{"formula": "ilmenite-type ZnSiO3", "sg": "R-3", "case": "Sb substituting for Zn, 1 in 8", "xc": "DFT-HSE06", "theoretical widest gap near the Fermi level [eV]": 3.999, "theoretical gap between filled and empty levels [eV]": 0.000}
{"formula": "thallium tantalum sulfide (Tl₃TaS₄)", "sg": "#217", "xc": "GW (G0W0@r²SCAN)", "theoretical widest gap near the Fermi level [eV]": 3.486, "theoretical gap between filled and empty levels [eV]": 3.486, "expt.": "band gap 2.6 eV"}
{"formula": "MgSc2SnO6", "sg": "R3", "case": "Ag substituting for Mg, 1 in 4", "xc": "DFT-HSE06", "theoretical widest gap near the Fermi level [eV]": 2.704, "theoretical gap between filled and empty levels [eV]": 1.353, "net spin moment of the cell [μB]": 1, "largest spin moment on one atom [μB]": 0.519}
{"formula": "RbMg4Sb3", "sg": "P4/mmm", "case": "neutral Sb vacancy (8-fold site), 32-atom cell", "xc": "DFT-HSE06", "theoretical widest gap near the Fermi level [eV]": 0.540, "theoretical gap between filled and empty levels [eV]": 0.000}
{"formula": "InAl3P4", "sg": "Pc", "case": "neutral In vacancy, 32-atom cell", "xc": "DFT-HSE06", "remark": "doubtful: the cell, or its vacuum, may be too small for this result", "theoretical widest gap near the Fermi level [eV]": 1.472, "theoretical gap between filled and empty levels [eV]": 0.998, "net spin moment of the cell [μB]": 1, "largest spin moment on one atom [μB]": 0.434}
{"formula": "2H β-CuCNS", "case": "substitutional Pd on the Cu site, site fraction 1/8", "xc": "r²SCANh", "theoretical widest gap near the Fermi level [eV]": 2.453, "theoretical gap between filled and empty levels [eV]": 0.000, "expt.": "undoped CuCNS (P63mc): band gap 3.6 eV"}
{"formula": "PtS", "sg": "P42/m", "case": "Ca substituting for Pt (site 1 of 3), 1 in 16", "xc": "DFT-r2SCAN", "theoretical widest gap near the Fermi level [eV]": 0.241, "theoretical gap between filled and empty levels [eV]": 0.241, "expt.": "undoped PtS (P42/mmc): optical gap 0.8 eV (298 K)"}
{"formula": "AlSb", "sg": "F-43m", "case": "Cl substituting for Sb, 1 in 16", "xc": "DFT-PBEsol", "theoretical widest gap near the Fermi level [eV]": 0.613, "theoretical gap between filled and empty levels [eV]": 0.119, "expt.": "undoped AlSb (zincblende, F-43m): band gap 1.62 eV"}